{"compound": "Sc3Cu2Si4", "space_group": "C2/m", "method": "DFT-PBEsol", "E_f [eV atom⁻¹]": -0.71}
{"compound": "Mg2GaN", "space_group": "R-3m", "method": "LDA (VWN)", "electronic density of states near the Fermi level (within about 0.2 eV) [states/eV per atom]": 0.266, "average electron speed at the Fermi level [10⁵ m/s]": 5.868}
{"compound": "Cd6SSe2Te3", "space_group": "C2/m", "method": "DFT (r2SCAN)", "mean distance d_avg of the 6 nearest atoms from the Cd site [angstrom]": 2.954}
{"compound": "KTlZn2P2", "space_group": "P-3m1", "system": "lattice fixed to that of RbTlZn2P2", "method": "DFT-PBEsol", "mean distance to the closest neighbouring atom [angstrom]": 2.696, "mean distance d_avg of the 18 nearest atoms from the K site [angstrom]": 3.682}
{"compound": "Mo3Re5", "space_group": "P4/mmm", "method": "PET-OMat-S (machine-learned potential)", "mean atomic volume [A^3/atom]": 15.4}
{"compound": "La2WO6", "space_group": "Pmn21", "system": "-2.25% biaxial strain in the (001) plane", "method": "MACE-MPA-0 (machine-learned potential)", "mean atomic volume [A^3/atom]": 15.1, "experiment": "unstrained La2WO6 (Pmn21): volume = 15.04 Å³/atom (298 K, diffraction)"}
{"compound": "Y3AlTe6", "space_group": "R-3", "system": "1 GPa", "method": "DFT-PBEsol", "mean atomic volume [A^3/atom]": 30.1}
{"compound": "C4H8N2S4", "space_group": "C2/m", "method": "DFT (r2SCAN)", "CBM effective mass [m_e]": 1.52}
{"compound": "KRuF2Cl2", "space_group": "P4/mmm", "method": "vdW-DF-cx", "magnetic moment per atom [μB/atom]": 0.17}
{"compound": "Fe2CoNi5", "space_group": "Pmmm", "method": "DFT-PBEsol", "mean atomic volume [A^3/atom]": 10.6}
{"compound": "Ti3NbC2N2", "space_group": "R3m", "system": "ε_[11-20] = -4.5%, uniaxial", "method": "DFT-PBEsol", "mean atomic volume [A^3/atom]": 9.7}
{"compound": "V15Nb", "space_group": "Cmmm", "method": "PET-OMat-S (machine-learned potential)", "E_f [eV atom⁻¹]": 0.02}